Simulation summary

| Crystal | Symmetry | Case | Functional | Remark | Electron affinity [eV] | lab value |
|---|---|---|---|---|---|---|
| monoclinic In₂S₂Se(100) surface | No. 5 | thickness t = 14.8 Å | PBEsol+D3(BJ) | - | 5.44 | - |
| Ge₂SeS | - | sheet | HSEsol | - | 3.17 | - |
| Ga₂InP₂As | - | (100) film, thickness ≈ 8 Å, indices referred to the ordered cell | HSE06@PBE | - | 3.60 | - |
| ilmenite-type MgGeO₃(0001) surface | No. 148 | thickness t = 13.9 Å | LDA | - | 2.72 | - |
| gamma-InSe | No. 160 | sheet, layer count 1 | HSE06 | - | 4.05 | InSe (layered, R3m): electron affinity = 4.45 eV (few layers) |
| trigonal H₂P₂ZrO₆ | No. 164 | sheet, 2 layers thick | LDA | - | 2.50 | - |
| rhombohedral GeSb₂Te₄ | No. 160 | sheet, layer count 1 | LDA | doubtful | 3.64 | - |
| orthorhombic SnSi₂Ge₃(010) surface | No. 44 | d_slab = 12.1 Å, hydrogen termination | PBEsol | - | 3.63 | - |
| 2H-WSSe | - | sheet, layer count 1 | PBE+D3(BJ) | doubtful | 3.23 | - |
| tetragonal TaYO₄(100) surface | No. 119 | thickness t = 6.0 Å | PBEsol | - | 3.94 | - |
| hexagonal GeO₂(0001) surface | - | thickness t = 5.6 Å | HSE06@PBE | - | 5.38 | - |
| trigonal CdMgSe₂(112̄0) surface | No. 156 | thickness t = 6.5 Å | PBE+D3 | - | 3.80 | - |